First-principles data

crystal & space group & case & theory & remark & result & measured \\
\hline
zincblende scandium nitride & F-43m & pressure: 4.5 GPa & PBE & without LO-TO splitting & highest optical phonon frequency at Γ 508 cm^-1 & ScN (Fm-3m): highest zone-centre phonon 340.7 cm⁻¹ (film, spectroscopic ellipsometry) \\
MoHfO5 & Pm & ε_biax = -0.75% in the (001) plane & PBEsol & - & theoretical bandgap energy 0.5 eV & - \\
1T-platinum diselenide & - & ε_biax = -1.5% in the (0001) plane & optB88-vdW & doubtful: it relaxed to a cell whose proportions differ from the given one's by over 8% & volume per atom 22 Å^3/atom & unstrained PtSe2 (P-3m1): volume 20.18 Å³/atom (diffraction) \\
cassiterite (tin dioxide) & - & - & r2SCAN & - & total-energy difference E − E_Fddd -512.6 meV/atom & - \\
NaLiCu2O4 & P-1 & +1.5% biaxial strain in the (010) plane & PBE+D3(BJ) & - & theoretical bandgap energy 0.5 eV & - \\
Al4GaInN6 & Cm & - & SevenNet-l3i5 (machine-learned potential) & - & Debye temperature ΘD from the average sound velocity 670.1 K & - \\
Hg & P6/mmm & - & PBE & - & theoretical bandgap energy 0.0 eV & Hg (solid, R-3m): band gap 0 eV (a metal, no gap) \\
Pb2TiSnO6 & P4/mmm & - & PBE & - & unit-cell edge length a 5.709 angstrom; unit-cell parameter c 4.064 angstrom; density 8.486 g/cc; mean NN distance 2.164 angstrom & - \\